Sr5Cr3O12Cl (P63): theory against experiment

Volume
- calculated, r2SCAN+U: 15.48 Å³/atom
- measured: 15.49 Å³/atom (diffraction)